Computed values

perovskite SrTiO3 with 2 Al for Ti and 1 O vacancy in 4 formula units, lowest arrangement found, stress-free, space group P4/mmm, pseudocubic axes a ≤ b ≤ c
functional: r²SCAN+rVV10
remark: not checked against measurements
lattice constant a: 3.809 Å
lattice constant b: 3.809 Å
lattice constant c: 3.894 Å
volume per formula unit: 56.51 Å³
mean bond angle at the anions that join octahedra: 171.7 degrees

Li-Sr compound Li₂Sr₃ in P4₂/mnm, #136
functional: DFT (r2SCAN)
remark: the structure isn't fully relaxed
lattice constant a: 9.831 Å
lattice constant c: 8.807 Å
lab value: a = 9.628, c = 8.55 Å (diffraction)

Zn/Hf co-substituted wurtzite GaN with cation-site fractions of 16.7% Zn and 16.7% Hf, fully relaxed, single Ga₃₂Zn₈Hf₈N₄₈ SQS
functional: DFT (LDA)
remark: not checked against measurements
lattice constant a: 3.230 Å
lattice constant c: 5.172 Å

polar orthorhombic Hf₀.₅Zr₀.₅O₂ (space group 29) with cation-site Y at 6.25% and compensating O vacancies on 1.56% of the O sublattice, (001)-oriented film at +1% biaxial strain, single Hf₁₅Zr₁₅Y₂O₆₃ special quasirandom structure
functional: DFT (LDA)
remark: not checked against measurements
lattice constant a: 5.259 Å
lattice constant b: 5.062 Å
lattice constant c: 5.008 Å

wurtzite GaN with Ti on 12.5% of the cation sites and compensating vacancies on 4.17% of the cation sites, stress-free, one quasi-random Ga40Ti6N48 cell
functional: DFT-PBEsol
remark: not checked against measurements
lattice constant a: 3.200 Å
lattice constant c: 5.176 Å

L10 PtCd
functional: DFT-PBEsol
lattice constant a: 2.9443 Å
lattice constant c: 3.8372 Å

planar-constrained hexagonal h-AlN with 8.33% of the cations replaced by In, epitaxial constraint: wurtzite-phase (0001), biaxial strain +1%, single quasirandom configuration, Al₄₄In₄N₄₈
functional: DFT (r2SCAN)
remark: not checked against measurements
lattice constant a: 3.174 Å
lattice constant c: 4.480 Å

Ca/Zr co-substituted wurtzite AlN with cation-site fractions of 8.33% Ca and 8.33% Zr, (0001)-oriented film at +3% biaxial strain, single Al₄₀Ca₄Zr₄N₄₈ special quasirandom structure
functional: DFT (LDA)
remark: not checked against measurements
lattice constant a: 3.284 Å
lattice constant c: 4.855 Å

Ba-substituted perovskite SrTiO₃ (3 Ba on Sr sites per 4 formula units), lowest arrangement found, (001) film at -3% biaxial strain, space group P4mm, pseudocubic axes a ≤ b
functional: r²SCAN+rVV10
remark: not checked against measurements; for one orientation of the dopants
lattice constant a: 3.859 Å
lattice constant b: 3.859 Å
lattice constant c: 4.168 Å
volume per formula unit: 62.06 Å³
mean bond angle at the anions that join octahedra: 171.9 degrees

wurtzite Al₀.₆₇Sc₀.₃₃N co-doped with Mg on 2.08% of cation sites and O on 2.08% of anion sites, fully relaxed, single Al₃₁Sc₁₆MgN₄₇O SQS
functional: DFT (LDA)
remark: not checked against measurements
lattice constant a: 3.252 Å
lattice constant c: 4.908 Å

AlAs (aluminum arsenide) in F-43m, #216
functional: DFT (r2SCAN)
lattice constant a: 5.675 Å
lab value: a = 5.662 Å

rock salt-type AlN:Sc (29.2% of cations), fully relaxed, single Al₃₄Sc₁₄N₄₈ SQS
functional: DFT-PBEsol
lattice constant a: 4.191 Å